Computed values

With GAM, we obtain for orthorhombic Ga2 In1 La1 Pd1 (Imm2) a DOS within ~0.2 eV of EF of 0.504 states/eV per atom.
Calculations on tetragonal Au2 Cu1 Te4 Zr1 (I-42m) with r2SCAN+SOC yield a DOS within ~0.2 eV of EF of 0.781 states/eV per atom.
With HSE06, we obtain for PbHgZnTe3 (I4mm) (at 2 GPa) a DOS within ~0.2 eV of EF of 0.360 states/eV per atom.
With AM05, we obtain for CsCd4Bi3 (P4/mmm) (-1.2% uniaxial strain along [110]) a DOS within ~0.2 eV of EF of 0.152 states/eV per atom.
With r2SCAN, we obtain for orthorhombic Au4 Mn1 Pd3 (Immm) a DOS within ~0.2 eV of EF of 0.328 states/eV per atom, a spin polarisation in the vicinity of the Fermi level of -21.21 % and a largest local magnetic moment (spin contribution) of 4.245 μB.
Calculations on cubic Co1 Cu4 Ti1 (F-43m) with r2SCAN (remark: doubtful) yield a DOS within ~0.2 eV of EF of 0.704 states/eV per atom, a spin polarisation in the vicinity of the Fermi level of -15.27 % and a largest local magnetic moment (spin contribution) of 1.852 μB.
With rev-vdW-DF2, we obtain for tetragonal Ba2 Co1 N1 Zn1 (P4/mmm) a DOS within ~0.2 eV of EF of 0.583 states/eV per atom.
With PBEsol+SOC, we obtain for SrFe2Se6 (P-31m) (at 1 GPa) (remark: doubtful: the cells may differ in a second way, such as a distortion that only some of them made, so their differences needn't come from the stated change) a DOS within ~0.2 eV of EF of 0.756 states/eV per atom, a largest local magnetic moment (spin contribution) of 1.478 μB and a largest absolute orbital contribution to an atom's magnetic moment of 0.085 μB.
Calculations on V6NiGe (Pm-3) with r2SCAN yield a DOS within ~0.2 eV of EF of 1.018 states/eV per atom, a spin polarisation in the vicinity of the Fermi level of 24.64 % and a largest local magnetic moment (spin contribution) of 0.395 μB.
With LDA, we obtain for tetragonal Ag1 Cd1 F1 Se1 (P4/nmm) a DOS within ~0.2 eV of EF of 0.137 states/eV per atom.
Calculations on hexagonal Al1 C2 Hf5 (P-6m2) with optB88-vdW yield a DOS within ~0.2 eV of EF of 0.389 states/eV per atom.
With MS-B86bl, we obtain for fcc Ag ((110) plane strained biaxially by -0.75%) a DOS within ~0.2 eV of EF of 0.262 states/eV per atom, an average electron speed at the Fermi level of 14.34 10⁵ m/s, an elastic strain energy of 0.786 meV/atom and a mean biaxial stress (tension positive) of -1.196 GPa.
Calculations on tetragonal Rh8 Zr1 (I4/mmm) with LDA yield a DOS within ~0.2 eV of EF of 1.407 states/eV per atom.
Calculations on tetragonal Ag6 Al1 Li1 (P4/mmm) with WC (remark: doubtful) yield a DOS within ~0.2 eV of EF of 0.240 states/eV per atom.
With AM05, we obtain for trigonal N3 Y2 Zr1 (P-3m1) a DOS within ~0.2 eV of EF of 0.190 states/eV per atom.
With mBEEF, we obtain for Ba2Rh2Zn (Immm) a DOS within ~0.2 eV of EF of 0.372 states/eV per atom.
With OFR2, we obtain for cubic Tl1 Y3 (Pm-3m) ((111) plane strained biaxially by -1.5%) a DOS within ~0.2 eV of EF of 1.452 states/eV per atom, an average electron speed at the Fermi level of 2.260 10⁵ m/s, an elastic strain energy of 4.354 meV/atom and a mean biaxial stress (tension positive) of -1.632 GPa.
With r2SCAN, we obtain for AgAu3In (C2/c) a DOS within ~0.2 eV of EF of 0.284 states/eV per atom, an arithmetic mean of the Voigt and Reuss shear moduli of 19.47 GPa, an E_Hill of 55.44 GPa, a Poisson's ratio (Voigt–Reuss–Hill average) of 0.424, a longitudinal sound velocity vl (polycrystalline) of 3.145 km s⁻¹ and an isotropic aggregate VS of 1.145 km s⁻¹.
Calculations on monoclinic Al2 Co1 Pt1 (P21) with PBEsol yield a DOS within ~0.2 eV of EF of 0.658 states/eV per atom, a spin polarisation in the vicinity of the Fermi level of -18.40 % and a largest local magnetic moment (spin contribution) of 0.564 μB.
Calculations on orthorhombic Hf1 Nb4 Ta3 (Cmmm) with MS-PBEl yield a DOS within ~0.2 eV of EF of 1.562 states/eV per atom.
With r2SCAN, we obtain for tetragonal Al1 Au1 Ta2 (I4/mmm) a DOS within ~0.2 eV of EF of 0.500 states/eV per atom, an average electron speed at the Fermi level of 5.171 10⁵ m/s, an arithmetic mean of the Voigt and Reuss shear moduli of 52.84 GPa, an E_Hill of 145.1 GPa, a single-crystal elastic constant C11 of 221.4 GPa and a single-crystal elastic constant C12 of 212.9 GPa.
Calculations on monoclinic Fe5 Ga1 (C2/m) (NM calculation) with r2SCAN yield a DOS within ~0.2 eV of EF of 1.414 states/eV per atom and a total energy with respect to the ferromagnetically initialised solution of 831.9 meV per Fe atom.
When Fe2 Ta1 (P63/mmc) is measured, the Young's modulus is 282 GPa (nanoindentation). With r2SCAN, we obtain for cubic Fe2 Ta1 (Fd-3m) a DOS within ~0.2 eV of EF of 0.969 states/eV per atom, a spin polarisation in the vicinity of the Fermi level of 35.99 %, an arithmetic mean of the Voigt and Reuss shear moduli of 101.9 GPa, an E_Hill of 261.2 GPa, a single-crystal elastic constant C11 of 304.8 GPa and a single-crystal elastic constant C12 of 146.8 GPa.
With MS2, we obtain for FeCoPtPd (Pmmm) (on the lattice of FeCoPtNi) a DOS within ~0.2 eV of EF of 0.402 states/eV per atom, an average electron speed at the Fermi level of 5.697 10⁵ m/s, a spin polarisation in the vicinity of the Fermi level of -18.13 % and a largest local magnetic moment (spin contribution) of 3.022 μB.
With vdW-DF-C09, we obtain for Ca4RhAg3 (R-3m) a DOS within ~0.2 eV of EF of 0.481 states/eV per atom.
With rSCAN, we obtain for trigonal Au1 Rh2 (P-3m1) a DOS within ~0.2 eV of EF of 1.314 states/eV per atom and an average electron speed at the Fermi level of 3.582 10⁵ m/s.
With MS0, we obtain for MnGeSe4 (C2/m) a DOS within ~0.2 eV of EF of 0.227 states/eV per atom, a spin polarisation in the vicinity of the Fermi level of 10.28 % and a largest local magnetic moment (spin contribution) of 3.059 μB.
Calculations on cubic Cr1 Mn1 W2 (Fm-3m) with SOGGA11 yield a DOS within ~0.2 eV of EF of 0.894 states/eV per atom, an average electron speed at the Fermi level of 3.083 10⁵ m/s, a single-crystal elastic constant C12 of 181.3 GPa and a single-crystal elastic constant C44 of 98.66 GPa.
Calculations on orthorhombic Ge2 Ni1 Y1 (Cmcm) with PBEsol yield a DOS within ~0.2 eV of EF of 0.411 states/eV per atom.
With BEEF-vdW, we obtain for rhombohedral Cu1 In1 Sn6 (R-3) a DOS within ~0.2 eV of EF of 0.498 states/eV per atom.
Calculations on tetragonal Al4 Lu2 Ni1 Si2 (I4/mmm) with PBEsol yield a DOS within ~0.2 eV of EF of 0.318 states/eV per atom.
Calculations on tetragonal Cd3 Ga4 Sr2 Zn1 (P-4m2) with PBEsol (remark: doubtful) yield a DOS within ~0.2 eV of EF of 0.344 states/eV per atom.